Within r2SCAN+U, ZrMoI2Cl5 (P2/c) is found to have an average volume per atom of 37 Å³/atom.

Within HSE, double perovskite barium yttrium ruthenium oxide is found to have an average volume per atom of 14 Å³/atom. In the lab, it shows a volume of 14.50 Å³/atom (diffraction).

K2Ti2O5 (potassium dititanate) (C2/m) was studied in r²SCAN, where its average volume per atom equals 16 Å³/atom.

LiGdO2 (Pnma) was studied in r²SCAN, where its average volume per atom equals 12 Å³/atom.

Within r²SCAN, ThTi2N4 (C2/c) is found to have an average volume per atom of 13 Å³/atom.

Within r²SCAN, Tl2AuNbO4 (Amm2) is found to have an average volume per atom of 17 Å³/atom.

TiCl3 (R32) was studied in GGA-PBE, where its average volume per atom equals 25 Å³/atom. Measurements on TiCl3 (R-3) find a volume of 24.04 Å³/atom (diffraction).

Within r2SCAN+U, MnTcCl6 (P312) is found to have an average volume per atom of 26 Å³/atom.

Within r2SCAN+rVV10, MoOBr4 (I4) is found to have an average volume per atom of 26 Å³/atom.

Na2CO2(C2O4) (C2/m) was studied in HSE, where its average volume per atom equals 16 Å³/atom.

Within r2SCAN+rVV10, Pb(OH)2 (Cmc21) is found to have an average volume per atom of 12 Å³/atom.

Within GGA-PBE, WOsB (Pnma) is found to have an average volume per atom of 12 Å³/atom.

LiOH·H2O (P2) was studied in r2SCAN+D4, where its average volume per atom equals 7 Å³/atom. Experiment gives LiH3O2 (C2/m) a volume of 7.59 Å³/atom (diffraction).

Pb2TiO4 (Imm2) was studied in vdW-DF-cx, where its average volume per atom equals 14 Å³/atom.

Within r²SCAN, ThGeO4 (thorium orthogermanate) (P4/nbm) is found to have an average volume per atom of 13 Å³/atom. In the lab, ThGeO4 (I41/amd) shows a volume of 14.24 Å³/atom (diffraction).

SrAl2S4 (strontium thioaluminate) (Cccm) was studied in r²SCAN, where its average volume per atom equals 24 Å³/atom.

Within r2SCAN+rVV10, BaMgCl4 (Pnna) is found to have an average volume per atom of 29 Å³/atom.

Within r²SCAN, Ti3Tc (Fm-3m) (without spin polarization) is found to have an average volume per atom of 16 Å³/atom.

Within GGA-PBE, corderoite (Hg3S2Cl2) (I2_13) is found to have an average volume per atom of 28 Å³/atom. As measured, it has a volume of 25.60 Å³/atom (diffraction).

Tl3Bi2Se5 (C2/m) was studied in r2SCAN+rVV10, where its average volume per atom equals 29 Å³/atom.

Within r²SCAN, SrCaMgIrO6 (P1) is found to have an average volume per atom of 12 Å³/atom.

chalcopyrite ZnGeAs2 (I-42d) was studied in rev-vdW-DF2, where its average volume per atom equals 23 Å³/atom. Experimentally, it has a volume of 22.40 Å³/atom (diffraction).

TiBeGe (I4/mmm) was studied in r²SCAN, where its average volume per atom equals 13 Å³/atom.

CrNbF6 (I4/mmm) was studied in GGA-PBE, where its average volume per atom equals 18 Å³/atom. Measurements on it find a volume of 16.22 Å³/atom (293 K, diffraction).